Computed values

Compound, Space group, System, observed, Functional, Remark, Result
trigonal CsKBr2, P-3m1, "(11-20) face, d_slab = 9.4 Å", -, PBE+D3(BJ), -, ionization potential (IP) 5.73 eV
Bh CoPt, -, "(11-20) face, d_slab = 9.4 Å", -, PBE, -, net spin moment 1.14 μB per atom
cubic MgAg2Al, Fm-3m, "gold dopant on a silver site, sublattice concentration 1/16", -, r2SCAN, -, density of states within about 0.4 eV of the Fermi energy 0.222 states/eV per atom
KNaTaNbO6, R3m, -, -, optB86b-vdW, -, calculated band gap 2.21 eV
HfWO5, Pm, under +2% of biaxial strain in the (100) plane (on the ordered crystal's own axes), -, PBE, "doubtful: the average over energy may be far from the value at the Fermi level itself, and can even change the other way", density of states within about 0.4 eV of the Fermi energy 0.067 states/eV per atom
InGa3Se3S, P3m1, "neutral H interstitial, 32-atom cell, from the pure elements", -, PBE+D4, doubtful: it includes the strain energy of another functional's geometry, formation energy 1.41 eV
hexagonal WMoSe4, P-6m2, "neutral vacant selenium site (next to 3 Mo), 24 atoms/cell", -, PBE+D3(BJ), -, mean outward NN displacement Δr around the defect -0.046 Å; maximum host-atom displacement Δr_max 0.056 Å
ThCr2Si2-type LaPd2As2, -, "(100) face, d_slab = 6.4 Å", -, LDA, -, mean NN distance 2.582 Å; film thickness (nucleus to nucleus) 4.571 Å; closest atom–atom distance 2.422 Å
monoclinic ZrTi3N4, C2/m, -, -, PBEsol, -, heat of formation -1.92 eV/atom
orthorhombic ZrPtSi, Pnma, "(010) face, d_slab = 5.9 Å", -, PBE, -, mean NN distance 2.548 Å; film thickness (nucleus to nucleus) 4.226 Å; closest atom–atom distance 2.363 Å
AgIn, P3m1, "(11-20) surface, 9.8 Å film", -, optB88-vdW, doubtful: it includes the strain energy of another functional's geometry, surface energy σ 0.55 J/m^2
monoclinic GeSiO4, P2_1, "(001) face, d_slab = 21.1 Å", -, HSE06@PBE, -, calculated minimum direct band gap 4.903 eV
monoclinic WMoS4, Pm, "2D sheet, number of layers: 2", "bulk WMoS4 (alloy, P63/mmc): smallest direct gap 1.92 eV (80 K, reflectance)", PBE+D3(BJ), -, calculated minimum direct band gap 1.668 eV
monoclinic Pt2PdNiSi4, Pm, "iron dopant on a nickel site, sublattice concentration 1/4", -, RPBE, -, density of states within about 0.4 eV of the Fermi energy 0.286 states/eV per atom
MgZn2S2Se, P3m1, "neutral Se-on-Mg antisite, under +1.5% of biaxial strain in the (0001) plane (on the ordered crystal's own axes), 24-atom cell, from the pure elements", -, PET-OMAD-S (machine-learned potential), -, formation energy 4.46 eV
Li3Ga2, R-3m, -, "a = 4.367, c = 13.896 Å (Al2Li3 type)", PBEsol, -, unit-cell edge length a 4.342 Å; unit cell dimension c 13.79 Å; mass density 3.546 g/cc; mean NN distance 2.660 Å; closest atom–atom distance 2.653 Å
monoclinic Ni3Te2, P2_1/m, -, "a = 7.538, b = 3.793, c = 6.088 Å (database entry of the structure in J. Alloys Compd. 376, on the paper's own axes)", PBEsol, -, unit-cell edge length a 6.014 Å; b-axis length 3.746 Å; unit cell dimension c 7.425 Å; mass density 8.566 g/cc; mean NN distance 2.510 Å; lattice angle β of the conventional cell 91.76 degrees
orthorhombic Si4C3Ge, Amm2, "phosphorus dopant on a germanium site, sublattice concentration 1/4", -, PBEsol, -, substitution energy -1.50 eV
trigonal NbMo2CN2, P3m1, -, -, PBEsol, -, density of states within about 0.4 eV of the Fermi energy 0.307 states/eV per atom
monoclinic InGa2Se3, Cm, "2D sheet, number of layers: 2", -, r2SCAN+D3(BJ), -, mean NN distance 2.499 Å; distance between the outermost atomic planes 13.40 Å; mean interlayer d-spacing 8.237 Å
TaS2, -, 2D sheet, -, PBE, -, work function φ 5.94 eV
orthorhombic InGa3As2Sb2, Amm2, "neutral vacant gallium site (site 1 of 2), 32-site supercell, all Δμ = 0 relative to the elemental phases", -, PBE, -, formation energy 2.42 eV
tetragonal LiOH, P4/nmm, -, volume 9.08 Å³/atom (diffraction), SevenNet-l3i5+D3(BJ) (machine-learned potential), -, volume per atom 8.4 Å3/atom
Ga2TeS, R3m, -, -, rev-vdW-DF2, without LO-TO splitting, highest phonon wavenumber at q = 0 (without LO–TO splitting) 295 1/cm